DFT results

PBE+D3(BJ) run on BiSbN2F2 in No. 15 finished: mean layer spacing = 5.878 Å
r²SCAN+rVV10 run on Fe2SSe in No. 11, two-dimensional (2D) nanosheet, 2 monolayers (remark: doubtful) finished: density of states within about 0.2 eV of the Fermi energy = 0.578 states/eV per atom
DFT (PBEsol) run on W4Mo in No. 12, (100) surface plane, 19.3 Å thick layer finished: mean nearest-neighbour distance = 2.654 Å, slab thickness between the outermost nuclei = 17.65 Å, shortest interatomic contact = 2.508 Å
DFT-LDA run on Au4O3S3 in No. 5, (100) surface plane, 17.1 Å thick layer finished: surface energy per unit area = 1.26 J/m²
DFT-LDA run on dibarium nitride (Ba2N) in No. 166, (11-20) surface plane, 9.8 Å thick layer finished: density of states within about 0.2 eV of the Fermi energy = 0.404 states/eV per atom
DFT (PBEsol) run on Fe2As in P4/nmm, (001) surface, 11.6 Å film finished: mean nearest-neighbour distance = 2.385 Å, slab thickness between the outermost nuclei = 9.165 Å, shortest interatomic contact = 2.315 Å
EAM (force field) run on hcp titanium finished: atomic volume = 17.9 Å³ per atom; vs expt.: volume = 17.66 Å³/atom (diffraction)
vdW-DF-cx run on RuNi in No. 166, V_Ru[0] defect, Ru-rich environment, 32 atoms per supercell (remark: doubtful: it includes the strain energy of another functional's geometry) finished: formation energy = 1.93 eV
DFT (PBE) run on RhWO2S2 in No. 65, (010) surface plane, 4.0 Å thick layer finished: density of states within about 0.2 eV of the Fermi energy = 1.462 states/eV per atom
vdW-DF run on zinc blende carborundum, (110) surface plane, H-passivated thin film, t = 13.9 Å finished: calculated smallest valence-to-conduction band gap at the same k-point = 2.065 eV; vs expt.: bulk SiC (cubic, F-43m): smallest direct gap = 6.0 eV (300 K)
DFT (r2SCAN) run on ScAlPAs in No. 31, (100) surface plane, 6.1 Å thick layer finished: E_vac − E_CBM = 3.77 eV
PW91 run on MoSi2-type Au2Al, (001) surface plane, 4.4 Å thick layer finished: calculated band-gap energy = 0.00 eV; vs expt.: bulk Au2Al (phase not stated): band gap = 0 eV (metallic, no gap)
mBJ run on Zn2BiNbN4 in No. 6, at a (010) biaxial strain of -0.75%, indices referred to the ordered structure's axes finished: calculated largest energy gap near the Fermi level = 1.193 eV, calculated gap between the highest occupied and lowest unoccupied levels = 1.193 eV
DFT (PBE) run on KHgSb in No. 194, (11-20) surface plane, 4.8 Å thick layer finished: surface energy per unit area = 0.28 J/m²
DFT (PBE) run on half-Heusler MgCuSn, (110) surface plane, 6.6 Å thick layer finished: electron work function = 4.15 eV
DFT (PBE) run on L12 YIn3, (111) surface plane, 10.5 Å thick layer (remark: doubtful) finished: density of states within about 0.2 eV of the Fermi energy = 0.483 states/eV per atom
r²SCAN+rVV10 run on TaW2Mo in No. 15, (001) surface plane, 4.5 Å thick layer finished: electron work function = 4.70 eV
DFT (PBEsol) run on HfMoAs2 in Imm2, (010) surface, 3.5 Å film finished: surface energy per unit area = 1.80 J/m²
DFT (PBE) run on CsRb4Ca2As3 in No. 139, (100) surface plane, 10.9 Å thick layer finished: calculated band-gap energy = 0.00 eV
RPBE run on TaMoSe4, Bi_Ta defect in a sheet, 25% Bi-doped finished: electron work function = 5.18 eV
SevenNet-l3i5 (machine-learned potential) run on hexagonal close-packed elemental ruthenium, B_i[0] defect, 36-atom supercell, referenced to the pure elements finished: formation energy = 0.80 eV
DFT (PBE) run on diamond-cubic Ge in Fd-3m, (111) surface, 13.1 Å film, hydrogen-capped (remark: doubtful: it includes the strain energy of another functional's geometry) finished: surface energy γ relative to the bulk crystal and gas-phase H2 = 0.205 J/m²
DFT (r2SCAN) run on Cs2PtC2 in No. 164, Au_Pt defect, 1 out of 6 (remark: doubtful) finished: substitutional energy = 1.24 eV
DFT (r2SCAN) run on In2AlGaAs3Sb in Pm, neutral Sb vacancy, 32-atom cell (remark: doubtful: the moment doesn't fit the electron count, so bands are partly filled on this k-mesh) finished: M_tot per cell = 0.833 μ_B, maximum spin magnetic moment on a single atom = 0.162 μ_B